Computed values

compound, symmetry, case, functional, remark, result, experiment
ordered Sn0.9Si0.1, R3m, ε_biax = +2% in the (0001) plane, r²SCAN, -, cell parameter a 4.660 angstrom; c 55.42 angstrom; ρ 5.240 g/cm3; average nearest-neighbor distance 2.792 angstrom; minimum first-shell distance around Sn 2.616 angstrom; longest Sn bond length in the first coordination shell 2.855 angstrom, -
Sr3Ti2GeO9, P-3m1, -, HISS, -, calculated lowest direct band-gap energy E_dir 4.910 eV, -
anatase (titanium(IV) oxide), -, -, PBEsol, -, single-crystal elastic constant C44 46.99 GPa; ν (Hill average) 0.362; polycrystalline longitudinal sound velocity 8.299 km s⁻¹; polycrystalline transverse sound velocity 3.855 km s⁻¹; θD from the mean sound velocity 575.5 K, "TiO2 (phase not stated): Debye temperature 760 K (limit as T approaches 0 K); TiO2 (rutile, P42/mnm): Poisson's ratio 0.281 (single crystal, 298 K, Hill average from single-crystal constants, Brillouin scattering), longitudinal speed of sound 9.15 km/s (polycrystal), transverse speed of sound 5.04 km/s"
MgY3C, Pm-3m, "+3% strain along [110], no Poisson relaxation", r²SCAN, -, average nearest-neighbor distance 2.719 angstrom; minimum first-shell distance around Y 2.497 angstrom; longest Y bond length in the first coordination shell 2.534 angstrom, -
AlLa2Y, I-4m2, -, mBEEF, -, ⟨vF⟩ 2.730 10⁵ m/s, -
LaCu4In, F-43m, -, r²SCAN, -, ΔHf -0.22 eV atom⁻¹, -
niobium monoarsenide (NbAs), I41md, ε_biax = +1.2% in the (100) plane, PBEsol, without LO-TO splitting, highest optical phonon frequency at Γ 267 cm-1, "unstrained NbAs (non-centrosymmetric body-centred tetragonal (NbAs type), I41md): highest zone-centre phonon 268.2 cm⁻¹ (single crystal, 300 K, polarized micro-Raman)"
BaCuSn, P4/nmm, -, PBEsol, without LO-TO splitting, highest optical phonon frequency at Γ 164 cm-1, -
IrNi, Pmmn, same cell size and shape as IrRh, r²SCAN+rVV10, -, electronic density of states near the Fermi level (within about 0.2 eV) 1.420 states/eV per atom; ⟨vF⟩ 2.525 10⁵ m/s; direction-averaged ωp 4.988 eV; direction-averaged ρλ 7.002 10⁻¹⁶ Ω m², -
K2Li2HfSe4, C2/m, -, SOGGA, doubtful, hole eff. mass (directional harmonic avg.) 0.486 m_0, -
Sc2AsS, R-3m, -, PBEsol, -, electronic density of states near the Fermi level (within about 0.2 eV) 0.372 states/eV per atom; ⟨vF⟩ 6.228 10⁵ m/s; Voigt–Reuss–Hill shear modulus 64.30 GPa; Young's modulus (Voigt–Reuss–Hill average) 158.5 GPa; single-crystal elastic constant C11 179.0 GPa; single-crystal elastic constant C12 49.35 GPa, -
Sc6O, P-31m, under 1.5 GPa, WC, -, calculated bandgap 0.00 eV, -
ordered In0.375Ga0.625Sb, P3m1, -, PBEsol, -, calculated bandgap 0.00 eV, -
CsCu3Se2, P-3m1, -, vdW-DF3-opt2, -, volume per atom 28.2 Å³/atom, -
Ni3PdAg, C2/c, -, PBEsol+DMFT, -, maximum long-time d-shell magnetic moment in the paramagnetic phase 0.541 μB; maximum equal-time d-shell moment 1.039 μB; quasiparticle mass enhancement factor m*/mb 3.273, -
ordered Cd0.25Hg0.75Te, R3m, under 0.5 GPa, r²SCAN, -, calculated bandgap 0.00 eV, -
BaZnBO3F, P-6, -, r²SCAN+D3(BJ)-ATM, -, εs 9.5, -
zinc-blende ZnTe, -, "ε_biax = -1.5% in the (001) plane, all other strains zero", r²SCAN+D3(BJ)+SOC, -, calculated lowest direct band-gap energy E_dir 1.742 eV, "unstrained ZnTe (zincblende, F-43m): band gap 2.3 eV"
1T-MnSe2, P-3m1, "+2.25% biaxial strain in the (0001) plane, other dimensions held", HSE06, -, net magnetic moment μ 1.00 Bohr magnetons per atom, "MnSe2 (P-3m1): saturation moment per atom 1.3 μB (monolayer, film, approximate, MBE-grown on GaSe-seeded GaAs)"
LaOH, F-43m, -, r²SCAN, -, volume per atom 15.2 Å³/atom, -
LaBiScAlO6, R3, -, r²SCAN, without LO-TO splitting, highest optical phonon frequency at Γ 718 cm-1, -
Sn3Ge7, R3m, -, LDA, -, electronic density of states near the Fermi level (within about 0.2 eV) 0.086 states/eV per atom, -
MnPt4, I4/m, -, SevenNet-l3i5 (machine-learned potential), not the ground state, single-crystal elastic constant C44 104.0 GPa; ν (Hill average) 0.346; polycrystalline longitudinal sound velocity 4.103 km s⁻¹; polycrystalline transverse sound velocity 1.990 km s⁻¹; θD from the mean sound velocity 269.6 K, -
MgCd2Zn3S6, Pmm2, -, HSE06, -, calculated lowest direct band-gap energy E_dir 2.862 eV, -